DFT results

Task: estimate the HSE06 result for cerium yttrium rhodium phosphide (CeY<sub>3</sub>Rh<sub>4</sub>P<sub>4</sub>) (C2, #5) (+1% biaxial strain in the (001) plane).
Answer: theoretical bandgap 0.0 eV

Task: estimate the HSEsol result for strontium lanthanum silver selenide (SrLaAgSe<sub>3</sub>) (C2/m, #12) (+1.5% biaxial strain in the (010) plane).
Answer: theoretical bandgap 1.6 eV

Q: What does DD-r2SCANH give for strontium tin oxide (Sr<sub>2</sub>SnO<sub>4</sub>) (Fddd, #70)?
A: The theoretical bandgap is 5.4 eV.
Experiment gives Sr2SnO4 (Cmce) an optical gap of 4.6 eV (roughly, at an unstated temperature, by optical absorption).

Q: What does AM05 give for rubidium lithium nickel fluoride (Rb<sub>2</sub>LiNiF<sub>6</sub>) (Fm-3m, #225) (spins alternating (111) planes)?
A: The theoretical bandgap is 0.0 eV.

Q: What does HSE06+D3 give for gallium tin iodide (Ga<sub>2</sub>SnI<sub>6</sub>) (R3, #146)?
A: The theoretical bandgap is 2.7 eV.

Q: What does r²SCAN give for monoclinic Zn6SSeTe4 (Cm)?
A: The theoretical bandgap is 1.6 eV.

Q: What does r²SCAN give for NaGaTe2 (sodium gallium telluride) (#115) (+1% biaxial strain in the (001) plane)?
A: The theoretical bandgap is 0.7 eV.

Q: What does MN15 give for AgBiSe2 (R3m)?
A: The theoretical bandgap is 3.3 eV.
Experiment gives AgBiSe2 (P-3m1) a band gap of 0.6 eV (at an unstated temperature).